Calculated properties

[r2SCAN meta-GGA] Au-Ga compound Au13Ga5 (Pm, no. 6): states at the Fermi level per eV per atom of its element (Au 5d) = 0.076, states at the Fermi level per eV per atom of its element (Ga 4s) = 0.10, states at the Fermi level per eV per atom of its element (Ga 4p) = 0.27
[r2SCAN+rVV10] C6H12Li2O12S2 (P-1): bulk modulus = 30 GPa
[r2SCAN meta-GGA] cubic Sc2O3: bulk over shear modulus = 2.10, longitudinal sound speed = 8.80 km/s, transverse sound speed = 4.75 km/s, mean sound speed = 5.30 km/s, Debye temperature = 691 K, minimum lattice thermal conductivity = 2.0 W/(m K) [observed: longitudinal speed of sound = 8.803 km/s (polycrystal, 99.8% dense, ultrasonic pulse-echo), transverse speed of sound = 4.801 km/s (polycrystal, 99.8% dense, ultrasonic pulse-echo)]
[r2SCAN meta-GGA] Ni2B (nickel boride) (Pnma, no. 62): mean Bader basin volume (Ni) = 9.3 Å³, mean Bader basin volume (B) = 7.3 Å³
[r2SCAN+U] Cs2Cu3CoF10 (cesium copper cobalt fluoride) (P-1, no. 2): electron mass (at 10° from c) = 4.5 m_e, electron mass (at 9° from the normal to the bc plane) = 5.0 m_e, electron mass (at 18° from b) = 18 m_e
[r2SCAN+rVV10] BaHfCl6 (barium hafnium chloride) (C2/c, no. 15): electron effective mass = 3.40 m_e
[r2SCAN meta-GGA] NaBaBS3 (C2/m, no. 12): mean Bader basin volume (Na) = 8.9 Å³, mean Bader basin volume (Ba) = 27.5 Å³, mean Bader basin volume (B) = 4.5 Å³, mean Bader basin volume (S) = 32.5 Å³
[r2SCAN+U+rVV10] LiTl2MnBr6 (lithium thallium manganese bromide) (P21/c, no. 14): magnetic moment = 0.40 μB/atom
[r2SCAN meta-GGA] BaGa2Si2 (barium gallium silicide) (Pnma, no. 62): formation energy = -0.38 eV/atom
[r2SCAN meta-GGA] Co4Pd3 (I4/mmm): states at the Fermi level = 0.77 per eV per atom
[r2SCAN+rVV10] C12H22Co5O14 (P-1, no. 2): mean Bader basin volume (Co) = 9.2 Å³, mean Bader basin volume (H) = 5.9 Å³, mean Bader basin volume (C) = 7.1 Å³, mean Bader basin volume (O) = 14.1 Å³
[r2SCAN meta-GGA] Ca3Au3Zn (C2/m): plasma frequency = 3.55 eV, rms Fermi velocity = 4.96 ×10⁵ m/s, resistivity times mean free path = 21.1 ×10⁻¹⁶ Ω m², lowest plasma frequency = 2.93 eV, highest plasma frequency = 3.84 eV, resistivity times mean free path along best axis = 17.9 ×10⁻¹⁶ Ω m²
[r2SCAN meta-GGA] Ba-Pt-Au compound Ba3Pt2Au3 (Cmcm, no. 63): mean interband ε2 from 800 to 2500 nm = 20
[r2SCAN meta-GGA] Hf-Co compound HfCo5 (Cmmm, no. 65): volume = 12.2 Å³/atom
[r2SCAN meta-GGA] Fe-Ru-Ga compound FeRu6Ga5 (Cmmm, no. 65): electrons per atom (filled shells, Ga 4p) = 2.1, band centre from the Fermi level (filled shells, Ga 4p) = -3.94 eV
[r2SCAN+SOC] kesterite Cu2BeSnSe4: valence split off energy = 0.14 eV, valence spin splitting = 3 meV, valence spin splitting coefficient α = 0.13 eV Å, conduction spin splitting = 0.00 meV
[r2SCAN meta-GGA] TbMgSn (I4/mmm): nearest neighbours (Mg–Sn) = 3.08 Å, nearest neighbours (Tb–Sn) = 3.15 Å
[r2SCAN meta-GGA] ordered Hf0.5Ti0.5Cu2Al (P4/mmm, no. 123): absorption of a small sphere in water (400 to 700 nm) = 16 μm²/μm³, absorption of a small sphere in water (700 to 1350 nm) = 6.5 μm²/μm³
[r2SCAN+rVV10] Rb2PtCl6 (Fm-3m): electrons per atom (filled shells, Rb 4p) = 6.0, band centre from the valence band top (filled shells, Rb 4p) = -8.49 eV, electrons per atom (filled shells, Pt 5d) = 8.0, band centre from the valence band top (filled shells, Pt 5d) = -3.23 eV, electrons per atom (filled shells, Cl 3p) = 5.4, band centre from the valence band top (filled shells, Cl 3p) = -1.65 eV
[r2SCAN+rVV10] ordered Ba2.5Sr0.5As2 (Immm, no. 71): states at the Fermi level = 0.020 per eV per atom
[r2SCAN meta-GGA] VMn2Co5 (I4/mmm): formation energy = -0.12 eV/atom
[r2SCAN+rVV10] HgCd2Te2Se (Cmc21, no. 36): electrons per atom (filled shells, Te 5p) = 5.0, band centre from the valence band top (filled shells, Te 5p) = -2.01 eV, electrons per atom (filled shells, Se 4p) = 5.1, band centre from the valence band top (filled shells, Se 4p) = -2.43 eV
[HSE06 hybrid DFT] CaSiTeO6 (P312, no. 149): theoretical band gap = 5.47 eV
[r2SCAN meta-GGA] Y-Cu-Ga compound YCuGa2 (Cmmm, no. 65): width of hyperbolic range = 0.00 eV, mean interband ε2 from 800 to 2500 nm = 22
[HSE06 hybrid DFT] C15H10BrClO2S (P-1, no. 2): theoretical least direct gap = 4.38 eV, theoretical band gap with spin-orbit coupling = 4.33 eV
[r2SCAN meta-GGA] Pt-Sn compound PtSn4 (Ccce, no. 68): bulk modulus = 71 GPa
[r2SCAN+rVV10] Fr2NaSbCl6 (Fm-3m, no. 225): mean Bader basin volume (Fr) = 42.4 Å³, mean Bader basin volume (Na) = 8.8 Å³, mean Bader basin volume (Sb) = 17.9 Å³, mean Bader basin volume (Cl) = 33.0 Å³
[HSE06 hybrid DFT] FrSnSb (francium tin antimonide) (P63mc, no. 186): theoretical least direct gap = 0.51 eV, theoretical band gap with spin-orbit coupling = 0.25 eV, theoretical least direct gap with spin-orbit coupling = 0.28 eV
[r2SCAN meta-GGA] Sr4Th3UN8 (R-3m): sizes of spin moments (with spin-orbit coupling, U) = 0.95 μB, net spin moment (with spin-orbit coupling) = 1.17 μB per formula unit
[r2SCAN+rVV10] KMnPSe5 (C2/m): volume = 26.8 Å³/atom
[r2SCAN+rVV10] BiP (C2/m): mean Bader basin volume (Bi) = 32.5 Å³, mean Bader basin volume (P) = 23.6 Å³
[r2SCAN+rVV10] ordered InSn0.5Ge0.5Te2 (P2/m, no. 10): shear modulus = 20.1 GPa, Young's modulus = 53.1 GPa, Poisson ratio = 0.32, density = 6.60 g/cm³, hydrostatic bulk modulus = 49.6 GPa, universal anisotropy index = 1.1